Computed values

1. O$_3$SiZn (space group Pnma): r2SCAN meta-GGA formation energy -2.29 eV/atom; vs experiment: O3SiZn (phase not stated): formation enthalpy -294.6 kcal/mol (298 K)
2. PbS$_6$Sr$_5$ (space group P$\bar{3}$1m): GAM elastic stiffness constant C$_{13}$ 20.71 GPa, elastic stiffness constant C$_{33}$ 108.4 GPa, elastic stiffness constant C$_{44}$ 25.47 GPa, Hill-averaged Poisson ratio 0.247, polycrystalline longitudinal sound velocity 4.541 km/s, polycrystalline transverse sound velocity 2.634 km/s
3. rock salt CdO, -1% isotropic strain within the (001) plane: DFT (PBEsol) mean density of states in a window of roughly ±0.2 eV centred on E$_F$ 0.179 states/eV per atom, mean Fermi velocity ⟨v$_F$⟩ 2.287 10⁵ m/s, E(ε) − E(0) 1.735 meV/atom, mean biaxial stress (tension positive) -2.220 GPa
4. Cs2RuF6 (space group P-3m1): SevenNet-l3i5 (machine-learned potential) elastic stiffness constant C$_{44}$ 6.55 GPa, Hill-averaged Poisson ratio 0.326, polycrystalline longitudinal sound velocity 2.629 km/s, polycrystalline transverse sound velocity 1.335 km/s, Debye temperature from elastic constants 165.0 K
5. CoGa$_5$Lu (space group P4/mmm), uniaxially strained by +1.6% along [110]: OFR2 calculated band gap 0.00 eV; vs experiment: unstrained CoGa5Lu (P4/mmm): band gap 0 eV (a metal, no gap)
6. Fe$_2$HfSn$_3$ (space group Cmmm): DFT-LDA mean density of states in a window of roughly ±0.2 eV centred on E$_F$ 0.769 states/eV per atom
7. ZrI2 (space group P-3m1): rev-vdW-DF2 volume per atom 30.7 Å³/atom; vs experiment: ZrI2 (P21/m): volume 31.61 Å³/atom (diffraction)
8. Mo6Co7 (space group R-3m), at 4.5 GPa: DFT (PBEsol) mean density of states in a window of roughly ±0.4 eV centred on E$_F$ 1.160 states/eV per atom, spin polarization near the Fermi level -4.82 %, highest spin magnetic moment among all atomic sites 0.924 Bohr magnetons